First-principles data

TaGa3 [I4/mmm] / DFT-PBEsol / volume 15.4 Å³/atom [observed: volume = 16.05 Å³/atom (diffraction)]
rock-salt CsF [No. 225] / PET-OMAD-S (machine-learned potential) / volume 26.3 Å³/atom [observed: volume = 27.11 Å³/atom (diffraction)]
NiAs-type CoAs / PET-OMAD-S (machine-learned potential) / volume 13.3 Å³/atom [observed: CoAs (Cmcm): volume = 13.43 Å³/atom (diffraction)]
TlBiS$_2$ [No. 166] / DFT-r2SCAN / volume 27.2 Å³/atom [observed: volume = 26.59 Å³/atom (295 K, diffraction)]